Ti (space group Cccm) was studied in HSE06 hybrid DFT, where its cell volume per atom equals 17.2 Å³/atom. Experimentally, Ti (P63/mmc) has a volume of 17.64 Å³/atom (diffraction).
Within GGA-PBEsol, CaPb4Te5 (space group I4/m) is found to have a cell volume per atom of 33.1 Å³/atom.
MgCd2ZnTe4 (space group Pmm2) was studied in GGA-PBEsol, where its cell volume per atom equals 32.3 Å³/atom.
Within GGA-PBEsol, Hg3Zn4Te7 (space group R3m) (-3% biaxial strain in the (0001) plane) is found to have a cell volume per atom of 29.6 Å³/atom.
Within GGA-PBEsol, TaV2MoO6 (space group R3) (remark: doubtful) is found to have a cell volume per atom of 10.3 Å³/atom.
Fe4CoPt3B4 (space group Amm2) was studied in GGA-PBEsol, where its cell volume per atom equals 10.1 Å³/atom.
C4H9PO4S (space group Pc) was studied in r²SCAN+D3(BJ), where its cell volume per atom equals 10.6 Å³/atom.
Within GFN1-xTB (tight binding), Nb7Ni (space group R-3m) (-1% uniaxial strain along [11-20]) is found to have a cell volume per atom of 18.6 Å³/atom.
Within PET-OMAD-S (machine-learned potential), Ge5TeSe4 (space group C2/m) (under 3 GPa pressure) is found to have a cell volume per atom of 21.3 Å³/atom.
C2As2F12N2Te4 (space group P21/c) (under 1 GPa pressure) was studied in r²SCAN+D4, where its cell volume per atom equals 17.5 Å³/atom.
Ga3AlAs3Sb (space group R3m) was studied in PET-OMat-S+D3(BJ) (machine-learned potential), where its cell volume per atom equals 24.3 Å³/atom.
Sn4C2TeSe (space group P-6m2) was studied in GGA-PBEsol, where its cell volume per atom equals 19.8 Å³/atom.
Within GFN1-xTB (tight binding), C3Si (space group Pmma) (biaxial ε∥ = +1.5%, (001) plane) is found to have a cell volume per atom of 8.4 Å³/atom.
Hf6MoSi (space group Pm-3) was studied in PET-OMAD-S (machine-learned potential), where its cell volume per atom equals 19.4 Å³/atom.
CuCNTe (space group P63mc) was studied in GGA-PBEsol, where its cell volume per atom equals 22.8 Å³/atom.
Within r2SCAN meta-GGA, SrGeCl6 (space group R-3m) is found to have a cell volume per atom of 28.3 Å³/atom.
NbS2 (space group R-3m) (+3% uniaxial strain parallel to [1-100]) was studied in r²SCAN+D3(BJ), where its cell volume per atom equals 20.2 Å³/atom.
Within GGA-PBEsol, SnCdSeTe (space group Pmmm) (under 2 GPa pressure) is found to have a cell volume per atom of 25.8 Å³/atom.
Within PET-OMat-S (machine-learned potential), Fe9Mo3Co2 (space group Amm2) is found to have a cell volume per atom of 12.3 Å³/atom.
HgPbSSe (space group P2/m) (under 3 GPa pressure) was studied in GGA-PBEsol, where its cell volume per atom equals 23.2 Å³/atom.
Within SCAN+rVV10, MgNi2 (space group Fd-3m) is found to have a cell volume per atom of 12.5 Å³/atom. As measured, MgNi2 (P63/mmc) has a volume of 13.29 Å³/atom (diffraction).
Ni2Te3 (space group R-3) was studied in GGA-PBEsol, where its cell volume per atom equals 20.4 Å³/atom.
Within r2SCAN meta-GGA, CoAlNO (space group Pmc21) (remark: not the ground state) is found to have a cell volume per atom of 10.9 Å³/atom.
Within PET-MAD-S 1.6 (machine-learned potential), Cu2C3S3 (space group P-1) (at 12 GPa) is found to have a cell volume per atom of 11.9 Å³/atom.
Within GGA-PBEsol, La3Cu (space group Imm2) is found to have a cell volume per atom of 28.3 Å³/atom.
K2ZnCl4 (space group C2/m) was studied in GGA-PBEsol, where its cell volume per atom equals 24.8 Å³/atom. When K2ZnCl4 (Pna21) is measured, the volume is 28.60 Å³/atom (diffraction).
Within GGA-PBEsol, Sc4CSeS2 (space group Cccm) is found to have a cell volume per atom of 16.7 Å³/atom.
Within GGA-PBEsol, HfTa2SiC3 (space group R3m) is found to have a cell volume per atom of 11.9 Å³/atom.
Within SevenNet-0 (machine-learned potential), Mn3PbGe2 (space group P6/mmm) is found to have a cell volume per atom of 17.1 Å³/atom.
Pb5Se4Te (space group R3m) was studied in GGA-PBEsol, where its cell volume per atom equals 31.6 Å³/atom.
Within MS0, TiNbSb (space group I4mm) is found to have a cell volume per atom of 18.4 Å³/atom.
Within PET-OMat-S (machine-learned potential), Ta2NbC3 (space group Cmmm) is found to have a cell volume per atom of 11.3 Å³/atom.